{"formula": "orthorhombic LaZrNO2", "sg": "#51", "case": "at a pressure of 5 GPa", "xc": "GGA-PBEsol", "mean electron effective mass [m_e]": 0.49}
{"formula": "rhombohedral ordered Mg0.5Zn0.5O", "sg": "#166", "xc": "GGA-PBEsol", "energy relative to the Pc structure [meV/atom]": -0.98}
{"formula": "hexagonal BaPbV2Se6", "sg": "#187", "case": "at a pressure of 2 GPa", "xc": "GGA-PBEsol", "net magnetic moment [μB/atom]": 0.16}
{"formula": "theta-alumina", "sg": "#12", "case": "-3% isotropic strain within the (001) plane", "xc": "DFT-LDA", "theoretical band gap [eV]": 4.85, "experimental value": "unstrained Al2O3 (θ, C2/m): band gap = 7.4 eV"}
{"formula": "Sc5In2N7", "sg": "C2/m", "case": "-0.75% biaxial strain in the (001) plane", "xc": "r²SCAN", "theoretical smallest direct gap [eV]": 1.258}
{"formula": "Sn2Se3S", "sg": "Cm", "xc": "SevenNet-l3i5+D3(BJ) (machine-learned potential)", "lowest optical phonon at the zone centre (negative if imaginary) [cm⁻¹]": 54.72}
{"formula": "Mn", "sg": "Im-3m", "xc": "GGA-PBEsol", "density [g/cm³]": 8.695, "mean distance to the nearest neighbour [Å]": 2.389, "lattice constant a [Å]": 2.758, "mean distance from the Mn site to its 8 nearest neighbours [Å]": 2.389, "experimental value": "Mn (cubic complex, I-43m): density = 7.47 g/cm³ (298 K)"}
{"formula": "orthorhombic AgCuHgI4", "sg": "#16", "xc": "GGA-PBE", "remark": "doubtful", "mean electron effective mass [m_e]": 0.21}
{"formula": "trigonal ZrSi5C3Ge3", "sg": "#156", "xc": "PET-OMat-S (machine-learned potential)", "volume [Å³/atom]": 15.1}
{"formula": "monoclinic CaMgCl4", "sg": "#12", "case": "C2/m configuration, 67% heteroatomic pairs", "xc": "PBE+D3(BJ)", "energy relative to the P-3m1 order [meV/atom]": -15.16}
{"formula": "tetragonal YScInN3", "sg": "#107", "xc": "GGA-PBE", "remark": "without LO-TO splitting", "highest zone-center phonon frequency [cm-1]": 561}
{"formula": "trigonal Cd3SeTe2", "sg": "#156", "case": "P3m1 configuration, 33% heteroatomic pairs", "xc": "PET-OMAD-S+D3(BJ) (machine-learned potential)", "volume [Å³/atom]": 31.0}
{"formula": "rhombohedral ordered Cd0.4Zn0.6S0.6Se0.4", "sg": "#160", "xc": "MACE-MPA-0 (machine-learned potential)", "shear modulus (Hill average) [GPa]": 20.95, "Young's modulus (Hill average) [GPa]": 55.81, "elastic constant C11 [GPa]": 84.43, "elastic constant C12 [GPa]": 43.60, "elastic constant C13 [GPa]": 34.16, "elastic constant C33 [GPa]": 106.7}
{"formula": "rutile vanadium dioxide", "sg": "#136", "case": "uniaxially strained by +2.4% along [001], zero transverse strain", "xc": "GGA-PBEsol", "net magnetic moment [μB/atom]": 0.33}
{"formula": "tetragonal Mn6Zn2BN", "sg": "#123", "xc": "HSE", "theoretical band gap [eV]": 0.00}
{"formula": "cubic KAgWCl6", "sg": "#216", "xc": "WC", "density of states within about 0.2 eV of the Fermi level [states/eV per atom]": 0.798}
{"formula": "ScGe2SbSe5", "sg": "P3m1", "xc": "DFT-LDA", "remark": "doubtful", "mean electron effective mass [m_e]": 0.55}
{"formula": "trigonal TaNbCN", "sg": "#156", "case": "-1.2% isotropic strain within the (0001) plane", "xc": "PET-OMAD-S (machine-learned potential)", "energy relative to the unstrained cell [meV/atom]": 2.979, "mean in-plane stress, positive in tension [GPa]": -2.975}
{"formula": "hexagonal tungsten phosphide (WP)", "sg": "#187", "xc": "r²SCAN", "density of states within about 0.2 eV of the Fermi level [states/eV per atom]": 0.348, "mean Fermi velocity [10⁵ m/s]": 7.245}
{"formula": "trigonal Mg3Hg3Se2Te4", "sg": "#156", "case": "in the Cd3Hg3Se2Te4 lattice", "xc": "GGA-PBEsol", "elastic constant C44 [GPa]": 10.57, "Poisson's ratio (Hill average)": 0.343, "longitudinal speed of sound in a polycrystal [km/s]": 3.074, "transverse speed of sound in a polycrystal [km/s]": 1.505, "elastic Debye temperature [K]": 158.0}
{"formula": "TiMn2", "sg": "P63/mmc", "xc": "PET-OMat-S (machine-learned potential)", "volume [Å³/atom]": 12.6, "experimental value": "volume = 13.27 Å³/atom (diffraction)"}
{"formula": "rhombohedral ordered Mg0.5Cd0.5S", "sg": "#160", "case": "-1% isotropic strain within the (0001) plane", "xc": "GGA-PBEsol", "hole mass (harmonic mean over directions) [m_e]": 0.450, "energy relative to the unstrained cell [meV/atom]": 1.657, "mean in-plane stress, positive in tension [GPa]": -1.022}
{"formula": "Al2NP", "sg": "R3m", "case": "-0.75% uniaxial strain along [0001]", "xc": "PET-OMat-S+D3(BJ) (machine-learned potential)", "energy relative to the unstrained cell [meV/atom]": 0.568, "uniaxial stress, positive in tension [GPa]": -1.681}
{"formula": "Li2IrReO6", "sg": "R3", "case": "+2% biaxial strain in the (0001) plane", "xc": "GGA-PBEsol", "strain normal to the (0001) plane [%]": -2.289}
{"formula": "tetragonal SrCaVO4", "sg": "#107", "case": "uniaxially strained by -2.4% along [001], zero transverse strain", "xc": "GGA-PBEsol", "remark": "doubtful", "energy relative to the unstrained cell [meV/atom]": 6.185}
{"formula": "BiInSb2Te6", "sg": "Cm", "case": "+2% uniaxial strain along [010], other dimensions held", "xc": "PBE+D3(BJ)", "mean distance to the nearest neighbour [Å]": 3.012, "shortest distance from Sb to its first shell of neighbours [Å]": 2.945, "longest distance from Sb to its first shell of neighbours [Å]": 3.252}
{"formula": "zinc-blende ZnS", "sg": "#216", "case": "+1% isotropic strain within the (111) plane", "xc": "DFT-LDA", "volume [Å³/atom]": 19.0, "experimental value": "unstrained ZnS (F-43m): volume = 20.51 Å³/atom (diffraction)"}
{"formula": "ZrTiSi2", "sg": "Pmn21", "case": "-3% uniaxial strain along [100]", "xc": "GGA-PBE", "volume [Å³/atom]": 16.2}
{"formula": "gallium oxychloride (GaOCl)", "case": "two-dimensional (2D) nanosheet", "xc": "GGA-PBE", "electron affinity [eV]": 6.90}
{"formula": "quartz-type germanium dioxide", "xc": "SevenNet-0 (machine-learned potential)", "volume [Å³/atom]": 14.3, "experimental value": "volume = 13.53 Å³/atom (diffraction)"}
{"formula": "L11 CoPt", "sg": "#166", "case": "ISPIN = 1", "xc": "MS2", "remark": "doubtful: it includes the strain energy of another functional's geometry", "energy relative to the ferromagnetic start [meV per Co atom]": 514.6}
{"formula": "trigonal Cu2ZnSnO4", "sg": "#164", "xc": "r²SCAN", "density of states within about 0.2 eV of the Fermi level [states/eV per atom]": 0.371, "spin polarisation near the Fermi level [%]": -70.23, "largest spin moment on one atom [μB]": 0.188}